First-principles data

At the r²SCAN level, Au2Al2Se3Te (C2) shows a min. Se–1NN distance of 2.392 angstrom and a maximum distance from Se to its first-shell neighbors of 2.574 angstrom. According to HSE, Nb2AuC (R-3m, No. 166) has an electronic DOS in a window of about ±0.2 eV centered on the Fermi energy of 0.408 states/eV per atom and a mean Fermi velocity ⟨vF⟩ of 5.871 10⁵ m/s. According to r²SCAN, AlSiO3 (P-31m) has a direction-averaged hole mass mh (harmonic mean) of 0.897 m_e and a largest normal-mode wavenumber at the simulation cell's Brillouin-zone center of 849.6 cm⁻¹. According to optB88-vdW, Ru2CuAg (Pmmm, No. 47) has a ΔEf of 0.5 eV per atom. According to r²SCAN+rVV10, Zn3CdAs8 (P-3m1) (remark: doubtful: it includes the strain energy of another functional's geometry) has a ΔEf of 0.1 eV per atom. At the r²SCAN+rVV10 level, MoWS2Se2 (Cm) shows a cell length a of 12.94 angstrom, a lattice constant b of 3.240 angstrom, a unit-cell parameter c of 5.597 angstrom, a density of 7.159 g cm⁻³, a ⟨dNN⟩ of 2.442 angstrom and a β angle of the conventional unit cell of 97.05 °. According to LDA, InSbS3 (C2/m) has a lowest q = 0 optical phonon frequency ν_opt (minus sign if imaginary) of 23.26 cm⁻¹. At the GGA-PBEsol level, PbSn (R-3m, No. 166) shows a lowest q = 0 optical phonon frequency ν_opt (minus sign if imaginary) of 18.86 cm⁻¹. At the GGA-PBEsol level, CoTe (P63/mmc) shows a density of 9.272 g cm⁻³, a ⟨dNN⟩ of 2.576 angstrom, a cell length a of 3.852 angstrom, a unit-cell parameter c of 5.201 angstrom and a mean bond length between the Co site and its 6 nearest neighbours of 2.576 angstrom. Experiment gives CoTe (P63/mmc) a density of 8.77 g/cm³ (B8) and a = 3.89, c = 5.36 Å (NiAs type). At the SevenNet-0 (machine-learned potential) level, MnCuAl (P4/nmm, No. 129) shows a G_VRH of 68.33 GPa, a modulus of elasticity (Hill average) of 182.1 GPa, an elastic constant C11 of 251.4 GPa, an elastic constant C12 of 148.7 GPa, an elastic constant C13 of 158.8 GPa and an elastic constant C33 of 205.2 GPa. At the SevenNet-0 (machine-learned potential) level, SrAgP (P-6m2, No. 187) shows a mean atomic volume of 24 Å3/atom. When SrAgP (P63/mmc) is measured, the volume is 23.09 Å³/atom (diffraction). According to r²SCAN-L, V2Fe (P-3m1, No. 164) (at 5 GPa) has an electronic DOS in a window of about ±0.2 eV centered on the Fermi energy of 0.518 states/eV per atom. At the N12-SX level, SrMoF6 (P312, No. 149) (+0.8% biaxial strain in the (11-20) plane) shows a calculated Eg of 2.2 eV. According to PET-OMat-S (machine-learned potential), In3Al2N4As (R3m, No. 160) has a bulk elastic modulus of 109 GPa. According to GGA-PBEsol, MgZn2S2Se (I-4m2, No. 119) (+0.75% shear strain between [110] and [001]) (remark: without LO-TO splitting) has a top zone-centre optical mode of 363 cm⁻¹. According to PET-OMat-S (machine-learned potential), Sr4Pt (P2/m, No. 10) has a lowest q = 0 optical phonon frequency ν_opt (minus sign if imaginary) of 39.91 cm⁻¹. According to GGA-PBEsol, Ta3W2 (I4/mmm, No. 139) (on the lattice of Ta3Nb2) has a phonon-induced electrical resistivity parallel to the basal plane at 300 K of 9.859 uOhm cm, a phonon-limited resistivity along the c axis at 300 K of 15.36 uOhm cm, an electron-phonon coupling strength λ of 0.542 and an electronic mean free path ℓ at 300 K of 6.994 nm. As measured, unstrained Ta0.6W0.4 (alloy, Im-3m) has a resistivity of 31 μΩ cm (polycrystal, powder metallurgy, read from smoothed curve). At the r²SCAN level, CuGa2AsSe2 (I-4m2, No. 119) (remark: doubtful) shows a κL along the c axis at 300 K of 7.148 W/(m K). At the HSE level, Pb4SnSTe4 (R3m, No. 160) (remark: doubtful: it includes the strain energy of another functional's geometry) shows a ΔEf of -0.4 eV per atom. According to GGA-PBEsol, yttrium monoxide (P6_3/mmc, No. 194) has a calculated Eg of 0.0 eV. At the vdW-DF2 level, SrSnTeO6 (P312, No. 149) shows a calculated minimum direct band gap of 2.192 eV. According to r²SCAN, Ga7AlN5As3 (P3m1, No. 156) (-3% biaxial strain in the (0001) plane) has a mean atomic volume of 14 Å3/atom. At the HSE level, Cd3HgS2Se2 (R3m, No. 160) (+1.12% shear strain between [0001] and [11-20]) shows a calculated Eg of 1.0 eV. At the HSE level, Cs2Li4BiSb (Pmm2) (remark: without LO-TO splitting) shows a top zone-centre optical mode of 390 cm⁻¹.